Computed values

Calculations on Zn4SSe2Te (I-42m) with BEEF-vdW yield an average volume per atom of 24.5 A^3/atom. Calculations on Fe3InAl2 (P4/mmm) with DFT-PBEsol yield an average volume per atom of 13.0 A^3/atom. In experiments on KNO3 (R3m), the volume is 15.04 Å³/atom (123 K, diffraction). Calculations on KNO3-III with DFT-PBEsol yield an average volume per atom of 15.3 A^3/atom. Calculations on Hf2TiPt9 (P-3m1) (-2.25% biaxial strain parallel to (0001)) with DFT-r2SCAN yield an average volume per atom of 15.3 A^3/atom. Calculations on MnNi5 (Cmmm) with MACE-MPA-0 (machine-learned potential) yield an average volume per atom of 11.3 A^3/atom. When unstrained TiCu2Al (Fm-3m) is measured, the volume is 13.66 Å³/atom (diffraction). Calculations on Heusler TiCu2Al (-1.5% strain applied along the [110] axis) with AM05 yield an average volume per atom of 13.2 A^3/atom. Calculations on GeSi10C (P3m1) with AM05 yield an average volume per atom of 18.6 A^3/atom. Calculations on B32 LiAl with DFT-PBEsol yield an average volume per atom of 15.8 A^3/atom. Calculations on Cd2SePo (I-42d) with vdW-DF2 yield an average volume per atom of 37.4 A^3/atom. Calculations on LiAgCu (P3m1) with HSEsol+SOC yield an average volume per atom of 14.4 A^3/atom. Calculations on CaZnSe2 (R-3m) with DFT-r2SCAN yield an average volume per atom of 22.3 A^3/atom. Calculations on LaCN2F (Cmcm) with DFT-PBEsol yield an average volume per atom of 12.9 A^3/atom. With rVV10, we obtain for HfTi4S4Se6 (P3m1) (-2.4% strain applied along the [1-100] axis) an average volume per atom of 21.7 A^3/atom. With DFT (LDA), we obtain for KClF2 (P6_3/mmc) an average volume per atom of 20.1 A^3/atom. With DFT-HSE06, we obtain for MnPd2Pb (Fm-3m) an average volume per atom of 17.5 A^3/atom. In the lab, unstrained GeO2 (P42/mnm) shows a volume of 9.22 Å³/atom (diffraction). Calculations on argutite (GeO2) (+1.6% strain applied along the [110] axis) with PET-OMAD-S+D3(BJ) (machine-learned potential) yield an average volume per atom of 9.4 A^3/atom. With MACE-MPA-0 (machine-learned potential), we obtain for IrPtO4 (Cmmm) an average volume per atom of 11.2 A^3/atom. With BEEF-vdW, we obtain for TaNb2VC4 (P3m1) an average volume per atom of 12.4 A^3/atom. Calculations on K2PbZnF6 (Fm-3m) with PET-MAD-S 1.6+D3(BJ) (machine-learned potential) yield an average volume per atom of 16.8 A^3/atom. Calculations on K4NaLi3S2Se2 (Fmm2) with DFT-PBEsol yield an average volume per atom of 23.6 A^3/atom. Experimentally, unstrained PoO2 (Fm-3m) has a volume of 14.93 Å³/atom (diffraction). With DFT-PBEsol, we obtain for PoO2 (Fm-3m) (+1% biaxial strain parallel to (001)) an average volume per atom of 13.7 A^3/atom. With DFT-r2SCAN, we obtain for GaAl4As2Bi3 (I-4m2) an average volume per atom of 28.1 A^3/atom. With TPSS, we obtain for TaMo5 (P-3m1) an average volume per atom of 16.0 A^3/atom. Calculations on CsBrCl2 (R-3m) with DFT-PBEsol yield an average volume per atom of 31.9 A^3/atom.